First-principles data

With hybrid DFT (HSE06), we obtain for aluminum molybdate (R-3c, #167) a calculated minimum vertical gap between the valence and conduction bands of 5.27 eV. With r²SCAN+rVV10, we obtain for Ag2Au3 (P4/m, #83) a plasma frequency for light polarized along a of 7.82 eV, an ωp,b of 7.82 eV, a Drude plasma frequency for E ∥ c of 7.72 eV and a ħω_p (largest principal component) of 7.82 eV. With r²SCAN+rVV10, harmonic, we obtain for Tl2Ti4O9 (C2/m) a lowest zone-center optical phonon frequency from r2SCAN (imaginary modes shown as negative) of -7 cm^-1, a max. phonon frequency at q = 0 (r2SCAN, without NAC) of 911 cm^-1, a minimum r2SCAN phonon frequency at cell-doubling zone-boundary points (negative if imaginary) of -15 cm^-1, a r2SCAN most negative phonon frequency (0 if no imaginary modes) of -15 cm^-1 and a r²SCAN maximum phonon frequency ω_max of 930 cm^-1. Calculations on V3PN (Cmcm) (compare: mixture) with RPBE yield a RPBE equilibrium volume of 11.36 Å³ per atom and a formation energy computed using the RPBE functional of -0.861 eV/atom. Calculations on CRu3Th (Pm-3m, #221) with DFT (r2SCAN) yield a net magnetic moment μ of 0.00 μB per atom. With an optimally tuned hybrid (PBE-based), we obtain for GaPSZn (R3m, #160) a SR exact-exchange weight from optimal tuning of 24.5 % and a spread of the WF selected for tuning of 3.11 Å². Calculations on FNbO4Zr (P2221, #17) (temperature: 300, carriers: electrons, doping: 19) with DFT (r2SCAN) yield a longitudinal elastic constant supplied to AMSET of 243 GPa. With DFT (r2SCAN), we obtain for DyGa (Cmcm) a volume of 23.6 Å³ per atom. As measured, it has a volume of 24.02 Å³/atom (diffraction).